{"compound": "defect stannite HgIn2Te4", "method": "r2SCAN meta-GGA", "elastic stiffness constant C33 [GPa]": 37.8, "elastic stiffness constant C44 [GPa]": 18.3, "experiment": "C33 = 44.7 GPa (defect stannite, single crystal, 77 K, ultrasonic), C44 = 21.4 GPa (defect stannite, single crystal, ultrasonic pulse superposition)"}
{"compound": "Sr(NO3)2", "space_group": "Pa-3", "method": "BEEF-vdW", "elastic stiffness constant C33 [GPa]": 35.8, "elastic stiffness constant C44 [GPa]": 13.2, "elastic stiffness constant C66 [GPa]": 13.2, "experiment": "C44 = 14.6 GPa (single crystal, 293 K, ultrasonic)"}
{"compound": "NbIr", "space_group": "P4/mmm", "method": "revPBE", "elastic stiffness constant C33 [GPa]": 428, "elastic stiffness constant C44 [GPa]": 129, "elastic stiffness constant C66 [GPa]": 48.0}
{"compound": "Bi12TiO20", "space_group": "I23", "method": "PBE+D3", "elastic stiffness constant C33 [GPa]": 122, "elastic stiffness constant C44 [GPa]": 25.3, "elastic stiffness constant C66 [GPa]": 25.3, "experiment": "C44 = 24 GPa (295 K)"}
{"compound": "MgAl2O4 spinel", "method": "r2SCAN0", "elastic stiffness constant C33 [GPa]": 301, "elastic stiffness constant C44 [GPa]": 162, "elastic stiffness constant C66 [GPa]": 162, "experiment": "C44 = 154 GPa (single crystal)"}
{"compound": "rhombohedral Sb", "space_group": "R-3m", "method": "HSEsol", "elastic stiffness constant C33 [GPa]": 49.5, "elastic stiffness constant C44 [GPa]": 44.6, "elastic stiffness constant C66 [GPa]": 42.6, "experiment": "C33 = 45 GPa (single crystal, 295 K), C44 = 39.3 GPa (single crystal, 295 K), C66 = 34.2 GPa (single crystal, ultrasonic pulse echo)"}
{"compound": "Mg2Si", "space_group": "Fm-3m", "method": "PBE+D3", "elastic stiffness constant C33 [GPa]": 124, "elastic stiffness constant C44 [GPa]": 49.6, "elastic stiffness constant C66 [GPa]": 49.6, "experiment": "C44 = 46.4 GPa"}
{"compound": "rock-salt SrSe", "space_group": "Fm-3m", "method": "HSEsol", "elastic stiffness constant C33 [GPa]": 109, "elastic stiffness constant C44 [GPa]": 22.9, "elastic stiffness constant C66 [GPa]": 22.9}
{"compound": "BiCuOSe", "space_group": "P4/nmm", "method": "optB86b-vdW", "elastic stiffness constant C33 [GPa]": 96.2, "elastic stiffness constant C44 [GPa]": 30.3, "elastic stiffness constant C66 [GPa]": 43.1}
{"compound": "LaRu4Sb12", "space_group": "Im-3", "method": "r2SCAN meta-GGA", "elastic stiffness constant C33 [GPa]": 206, "elastic stiffness constant C44 [GPa]": 45.1, "elastic stiffness constant C66 [GPa]": 45.1}
{"compound": "B2 TmCd", "method": "LAK", "elastic stiffness constant C33 [GPa]": 82.6, "elastic stiffness constant C44 [GPa]": 50.5, "elastic stiffness constant C66 [GPa]": 50.5}
{"compound": "Pd", "method": "RPBE", "elastic stiffness constant C33 [GPa]": 175, "elastic stiffness constant C44 [GPa]": 66.6, "elastic stiffness constant C66 [GPa]": 66.6, "experiment": "C44 = 71.2 GPa (single crystal)"}
{"compound": "sursassite (Mn2Al3Si3O11(OH)3)", "method": "r2SCANh", "elastic stiffness constant C33 [GPa]": 289, "elastic stiffness constant C44 [GPa]": 68.5, "elastic stiffness constant C66 [GPa]": 95.1}
{"compound": "B20 CoSi", "space_group": "P213", "method": "r2SCAN+D4", "elastic stiffness constant C33 [GPa]": 432, "elastic stiffness constant C44 [GPa]": 138, "elastic stiffness constant C66 [GPa]": 138, "experiment": "C44 = 115.9 GPa (single crystal, 300 K)"}
{"compound": "diaspore (AlO(OH))", "space_group": "Pnma", "method": "r2SCAN meta-GGA", "elastic stiffness constant C33 [GPa]": 256, "elastic stiffness constant C44 [GPa]": 99.6, "elastic stiffness constant C66 [GPa]": 132}
{"compound": "sillenite-type Bi12SiO20", "method": "PBE0", "elastic stiffness constant C33 [GPa]": 121, "elastic stiffness constant C44 [GPa]": 17.2, "elastic stiffness constant C66 [GPa]": 17.2, "experiment": "C44 = 25 GPa (cubic, single crystal)"}
{"compound": "rock-salt EuTe", "space_group": "Fm-3m", "method": "vdW-DF-cx", "elastic stiffness constant C33 [GPa]": 110, "elastic stiffness constant C44 [GPa]": 15.5, "elastic stiffness constant C66 [GPa]": 15.5, "experiment": "C44 = 16.3 GPa (77.6 K)"}
{"compound": "BaMnF4", "space_group": "Cmc21", "method": "AM05", "elastic stiffness constant C33 [GPa]": 69.6, "elastic stiffness constant C44 [GPa]": 17.6, "elastic stiffness constant C66 [GPa]": 20.1}
{"compound": "chalcopyrite ZnGeP2", "method": "SCAN", "elastic stiffness constant C33 [GPa]": 138, "elastic stiffness constant C44 [GPa]": 71.3, "elastic stiffness constant C66 [GPa]": 70.2}
{"compound": "TmPO4", "space_group": "I41/amd", "method": "revPBE+D3", "elastic stiffness constant C33 [GPa]": 366, "elastic stiffness constant C44 [GPa]": 81.7, "elastic stiffness constant C66 [GPa]": 20.1, "experiment": "C44 = 67 GPa (zircon, earlier measurement), C66 = 16 GPa (zircon, earlier measurement)"}
{"compound": "half-Heusler TiCoSb", "method": "revPBE+D3", "elastic stiffness constant C33 [GPa]": 299, "elastic stiffness constant C44 [GPa]": 78.7, "elastic stiffness constant C66 [GPa]": 78.7}
{"compound": "ReO3-type ScF3", "method": "AM05", "elastic stiffness constant C33 [GPa]": 243, "elastic stiffness constant C44 [GPa]": 19.0, "elastic stiffness constant C66 [GPa]": 19.0}
{"compound": "ReB4", "space_group": "P63/mmc", "method": "r2SCANh", "elastic stiffness constant C33 [GPa]": 1088, "elastic stiffness constant C44 [GPa]": 204, "elastic stiffness constant C66 [GPa]": 250}
{"compound": "ZrNiSn half-Heusler", "method": "HSEsol", "elastic stiffness constant C33 [GPa]": 277, "elastic stiffness constant C44 [GPa]": 80.1, "elastic stiffness constant C66 [GPa]": 80.1}